How well do first-principles methods describe perovskite KZnF3 (Pm-3m)?

C12. Calculations give 56.2 GPa with r²SCAN+rVV10, 50.1 GPa with optB86b-vdW, 51.3 GPa with PBE0, 54.9 GPa with HSEsol, 52 GPa with DFT-PBEsol, 51.1 GPa with DFT-HSE06, 44.9 GPa with BEEF-vdW, 49.2 GPa with AM05, 54.7 GPa with DFT-r2SCAN, 47.2 GPa with DFT-PBE, 47.2 GPa with vdW-DF2, 61.5 GPa with DFT (LDA), 54.3 GPa with MS2 and 55.5 GPa with r²SCAN+D3. Measurements give 52.7 GPa.

Lattice thermal conductivity at 300 K. Calculations give 3.451 W/(m K) with PET-MAD-S 1.6 (machine-learned potential), 2.96 W/(m K) with Boltzmann equation in the hybrid HSE06, by the Boltzmann equation in HSE06, 3.3 W/(m K) with DFT-r2SCAN and 3.32 W/(m K) with Boltzmann equation in r²SCAN. In the lab it is 5.5 W/(m K) (thermal conductivity, 295 K).

Electronic dielectric constant. Calculations give 2.275 with r²SCAN+D3(BJ), 2.27 with DFT-r2SCAN, 2.19 with HSE06+D3, 2.37 with DFT-PBE, 2.404 with DFT-PBEsol, 2.28 with r²SCAN+D3, 2.19 with r²SCAN shifted to the HSE06 gap, 2.17 with PBE0, 2.46 with DFT (LDA), 2.3 with r²SCAN with independent particles and r²SCAN's gap, on the r²SCAN structure, 2.35 with revPBE+D3, 2.38 with PBE+D3, 2.18 with DFT-HSE06 and 2.06 with r²SCAN with independent particles and G0W0's gap, on the r²SCAN structure. Experiment gives 2.17 (single crystal, infrared reflectivity at room temperature) and 2.34 (cubic perovskite).